DFT results

Compound & Symmetry & System & Theory & Remark & Result & experiment \\
\hline
Cu$_2$SiS$_3$ & Cmc2$_1$ & (010) biaxial strain, ε = +2.25% & HISS & - & calculated E$_g$ (direct) 2.987 eV & unstrained Cu2SiS3 (Cc): band gap = 2.56 eV (powder) \\
PtCo$_4$Pd & P2/m & - & GGA-PBEsol & - & atomic volume 12.2 A^3/atom & - \\
CoCu$_2$O$_4$Sr & P4/mmm & - & mTASK & - & net magnetic moment μ 0.42 μB per atom & - \\
Sn$_4$CGe$_3$ & P$\bar{4}$m2 & - & DFT-LDA & - & electronic DOS in a window of about ±0.2 eV centered on the Fermi energy 0.163 states/eV per atom & - \\
CrMn$_2$Ga & Fm$\bar{3}$m & (001) biaxial strain, ε = +1.2% & r²SCAN & doubtful: the run may have ended in a false, metastable or unconverged electronic or spin state & net magnetic moment μ 2.87 μB per atom & - \\
CaMnSe$_2$O$_8$ & C2/m & - & r2SCAN0 & - & maximum atom-resolved spin moment 4.445 μ_B & - \\
Sc$_2$In$_3$N$_5$ & Imm2 & - & GGA-PBEsol & - & atomic volume 14.9 A^3/atom & - \\
C15 YNi$_2$ & - & - & HSE & - & atomic volume 15.1 A^3/atom & volume = 15.04 Å³/atom (diffraction) \\
AlN & R3m & - & N12 & - & enthalpy of formation -1.25 eV/atom & AlN (hexagonal, P63mc): formation enthalpy = -318 kJ/mol (298 K) \\
ZrTiNbN$_3$ & P312 & - & PET-OMat-S (machine-learned potential) & - & c$_{44}$ 119.4 GPa; isotropic Poisson ratio (VRH) 0.289; isotropic aggregate V$_P$ 7.816 km/s; S-wave velocity of the polycrystalline material 4.259 km/s; Θ$_D$ (elastic) 630.8 K & - \\
YSeO$_3$F & P2$_1$/m & uniaxially strained by -1.5% along [100] & GGA-PBEsol & - & calculated E$_g$ (direct) 4.002 eV & - \\
BaClBr & R$\bar{3}$m & - & SevenNet-0 (machine-learned potential) & - & atomic volume 36.8 A^3/atom & - \\